Formula & Symmetry & Functional & Result & lab value \\
\hline
tetragonal CaTi4Ir5 & P4/mmm & r2SCAN & plasma frequency 3.69 eV; rms Fermi velocity 3.47 ×10⁵ m/s; resistivity times mean free path 14.8 ×10⁻¹⁶ Ω m²; lowest plasma frequency 3.44 eV; highest plasma frequency 3.80 eV; resistivity times mean free path along best axis 14.4 ×10⁻¹⁶ Ω m² & - \\
triclinic KZn(HPO4)(H2PO4)·H2O & P-1 & r2SCAN & gap slope with pressure 49.3 meV/GPa; computed gap slope with log volume -1.32 eV; computed least direct gap slope with log volume -1.32 eV; hydrostatic bulk modulus 26.9 GPa & - \\
triclinic C6H3ONCl4 & P-1 & r²SCAN+rVV10 & volume 14.7 Å³ per atom & volume 15.22 Å³/atom (100 K, diffraction) \\
tetragonal Y2Ni3AlGe4 & P-4m2 & r2SCAN & shear modulus 52.4 GPa; Young's modulus 137 GPa; Poisson ratio 0.31; density 6.83 g/cm³; hydrostatic bulk modulus 122 GPa; universal anisotropy index 0.41 & - \\
monoclinic Cs2MnP2Se6 & P2_1/c & r²SCAN+rVV10 & band centre from the valence band top (filled shells, Se 4p) -2.39 eV & - \\
Ca3LaBi3 & P213 & r²SCAN+rVV10 & band centre from the valence band top (filled shells, Bi 6p) -1.79 eV & - \\
rhombohedral SrUSn2S6 & R3 & r²SCAN+rVV10 & nearest neighbours (U–S) 2.56 Å; nearest neighbours (Sn–S) 2.75 Å; nearest neighbours (Sr–S) 2.92 Å & - \\
Pd3As2S8 & P-3m1 & r²SCAN+rVV10 & gap slope with pressure -190 meV/GPa; computed gap slope with log volume 3.95 eV; computed least direct gap slope with log volume 3.71 eV; hydrostatic bulk modulus 20.8 GPa & - \\